Simulation summary

InSe [I4/mmm], -2% biaxial strain in the (110) plane by MVS => computed Eg (direct) 1.894 eV; vs experimental value: unstrained InSe (layered): smallest direct gap = 1.42 eV (optical)
hemusite (Cu₆SnMoS₈), +1.8% shear strain between [110] and [001] by HSE06 => computed Eg (direct) 1.815 eV, hole eff. mass (directional harmonic avg.) 0.625 m_e, energy difference ΔE with respect to the unstrained lattice 0.608 meV atom⁻¹, stress in shear 0.537 GPa
FeBr₃ [R3̄] by HISS => computed Eg (direct) 3.225 eV, largest atomic spin magnetic moment 4.149 μ_B; vs experimental value: ordered moment = 4.9 μB (single crystal, for Fe, 4.8 K, single-crystal neutron diffraction)
CO₂ [R3̄c] by LDA => computed Eg (direct) 6.455 eV